crystal	space group	system	theory	cell volume per atom [Å³ per atom]	experimental value
Cs4ZnCdSb2H2	Pm, no. 6	+1% uniaxial strain parallel to [001]	PBEsol	36.0	-
In4BNP4	R3m, no. 160	-1.2% uniaxial strain parallel to [0001]	PET-OMat-S+D3(BJ) (machine-learned potential)	20.4	-
La3Zn2N3P2	I4/mmm, no. 139	-	HISS	16.9	-
Ba2PtCu	R3m, no. 160	-	PET-OMAD-S (machine-learned potential)	35.8	-
antiperovskite Li3SeH	-	(111) plane strained biaxially by +1%	HSE06	12.2	-
CdHfNbC	P2/m, no. 10	-	MACE-MPA-0 (machine-learned potential)	17.0	-
Ba2CaNbS6	C2/m, no. 12	at a pressure of 2 GPa	PET-OMat-S (machine-learned potential)	25.2	-
Rb2Li2ZrS4	P2, no. 3	ordered C222 structure with 100% unlike-atom pairs	PBEsol	26.2	-
KHCl2	P21/m, no. 11	-	vdW-DF-cx	26.2	-
MgY2Se4	I-4, no. 82	-	PET-OMat-S+D3(BJ) (machine-learned potential)	31.4	-
HgTa2O6	P42/mnm	-3% biaxial strain in the (001) plane	SevenNet-l3i5 (machine-learned potential)	12.8	-
Cr2B	I4/mcm	+1% biaxial strain in the (001) plane	r²SCAN+rVV10	9.3	unstrained Cr2B (I4/mcm): volume = 9.67 Å³/atom (diffraction)